First-principles data

Formula & Space group & Case & Functional & Remark & Calculated lowest direct bandgap [eV] & expt. \\
\hline
Cd2ZnI6 & P-3m1 & - & PBE+D3(BJ) & - & 1.946 & - \\
SiO2 & P6222 & - & HSE06@PBE & - & 7.566 & SiO2 (P42/mnm): optical gap 8.75 eV (single crystal, 290 K, optical absorption threshold) \\
orthorhombic ZnGeN$_2$ & Pna2$_1$, No. 33 & (010) plane strained biaxially by +2.4% & HSE06@PBE & - & 2.646 & unstrained ZnGeN2 (Pna21): band gap 3.4 eV (photoluminescence) \\
beta-BeO & - & - & HSE06@PBE & - & 9.099 & BeO (wurtzite, P63mc): band gap 10.6 eV \\
MgSO$_4$ & Cmcm, No. 63 & - & HSE06@PBE & - & 7.987 & - \\
Ga2SeS & P-6m2 & - & GW (G₀W₀@PBE) & - & 2.233 & - \\
MgGeN2 & P3m1 & on the lattice of MgSiN2 & HSE06 hybrid DFT & - & 1.945 & MgGeN2 (Pna21): band gap 4.28 eV (film, optical transmittance) \\
MgCdZn$_2$S$_4$ & P3m1, No. 156 & (0001) plane strained biaxially by +0.75% & HSE06+D3(BJ) & - & 2.798 & - \\
Ba$_2$ZnN$_2$ & I4/mmm, No. 139 & - & DFT (PBEsol) & - & 0.428 & - \\
Ga$_2$PAs & P3m1, No. 156 & ε$_{biax}$ = -3% in the (10-10) plane, all other strains zero & GW (G₀W₀@PBE) & - & 1.497 & GaP0.5As0.5 (alloy, F-43m): smallest direct gap 2.04 eV (polycrystal, 1e+17 carriers per cm³, 300 K, electroreflectance) \\
LuNbO$_4$ & P-4m2, No. 115 & external pressure of 12 GPa & DFT (PBE) & - & 1.921 & - \\
cubic perovskite CsPbBr$_3$ & - & - & GW (G₀W₀@PBE) & - & 2.473 & - \\
cubic perovskite CsPbCl$_3$ & - & - & DFT (PBEsol) & - & 2.093 & - \\
TlI & - & sheet & r2SCAN meta-GGA & - & 3.190 & - \\
SnGeSi2O8 & Cmm2 & -3% biaxial strain in the (001) plane, other dimensions held & HSE06@PBE & - & 5.208 & - \\
defect chalcopyrite CdIn$_2$Te$_4$ & I-4, No. 82 & - & HSE06 hybrid DFT & - & 1.564 & smallest direct gap 1.25 eV (293 K, unpolarized, optical absorption) \\
Ge$_4$S$_7$Se & P3m1, No. 156 & (0001) plane strained biaxially by +3% & PBE+D3(BJ) & doubtful: the gap is so narrow that the bands may be crossed or inverted & 0.640 & - \\
BiSbS$_3$ & - & nanosheet, biaxially strained in plane by +1.6% & DFT-LDA & - & 1.116 & - \\
cubic BaTiO$_3$ & - & optimized from Pm-3m input geometry & HSE06 hybrid DFT & - & 3.227 & band gap 3.41 eV (thermal gap from high-temperature equilibrium conductivity (above 600 C), conductivity minimum vs PO2) \\
GaN & P-6m2, No. 187 & - & B3LYP & - & 3.196 & GaN (wurtzite, P63mc): band gap 3.4 eV (optical) \\
AuCuSc$_2$O$_4$ & P-6m2, No. 187 & external pressure of 9 GPa & HSE06 hybrid DFT & - & 2.977 & - \\
Ge3Si & P-4m2 & - & DFT-LDA & doubtful: the gap is so narrow that the bands may be crossed or inverted & 0.205 & - \\
SnWO$_5$ & Pmn2$_1$, No. 31 & external pressure of 6 GPa & DFT (PBEsol) & - & 1.049 & - \\
scheelite-type NaO$_4$I & I4$_1$/a, No. 88 & external pressure of 6 GPa & HSE06@PBE & - & 3.861 & - \\
HfZrO4 & P-4m2 & - & r2SCAN0 & - & 7.147 & - \\
Al$_3$BP$_4$ & P-43m, No. 215 & - & PBE0 & - & 2.643 & - \\
W4S5Se3 & Pm & +1% biaxial strain in the (001) plane & PBE+D3(BJ) & - & 1.068 & - \\
4H-ZnS & - & - & PBE0@PBE & - & 4.217 & band gap 3.85 eV (4H) \\
wurtzite LiBr & - & - & DFT (PBE) & - & 4.742 & LiBr (rock salt, Fm-3m): band gap 7.6 eV (mostly low-temperature values) \\
PbCd$_5$S$_3$Se$_3$ & Cm, No. 8 & shear strain of +2.25% between the [100] and [010] directions & DFT (PBEsol) & - & 1.142 & - \\
Ga$_3$Sc$_2$AlPN$_5$ & P3, No. 143 & (11-20) plane strained biaxially by +4.5% & DFT-LDA & - & 1.965 & - \\
InAl$_3$AsSb$_3$ & Cm, No. 8 & - & DFT (PBEsol) & - & 0.323 & - \\